DFT results

crystal & symmetry & system & functional & result & lab value \\
\hline
monoclinic Pt$_{3}$Te$_{2}$Se$_{4}$ & Cm, no. 8 & - & r²SCAN+D3(BJ) & electronic DOS in a window of about ±0.4 eV centered on the Fermi energy 0.291 states/eV per atom; Γ-point frequency of the computational cell's topmost phonon branch 212.1 cm^-1 & - \\
cubic HfPtSi (hafnium platinum silicide) & F$\bar{4}$3m, no. 216 & +2% uniaxial strain along [001] & SCAN & cell volume per atom 18.2 Å³ per atom & unstrained HfPtSi (Pnma): volume = 15.91 Å³/atom (diffraction) \\
ScSnIO6 & P312 & +2.4% biaxial strain in the (0001) plane & r²SCAN & cell volume per atom 14.5 Å³ per atom & - \\
MgO & P42/mnm & - & r²SCAN & average lattice thermal conductivity at room temperature 81.74 W/mK; lattice thermal conductivity perpendicular to the c axis at room temperature 73.36 W/mK; phonon thermal conductivity along the c-axis at room temperature 98.48 W/mK; direction-averaged lattice contribution to the thermal conductivity at room temperature with every element isotopically pure 89.17 W/mK & MgO (Fm-3m): thermal conductivity = 42 W/(m K) (298 K), thermal conductivity = 53 W/(m K) (300 K, time-domain thermoreflectance) \\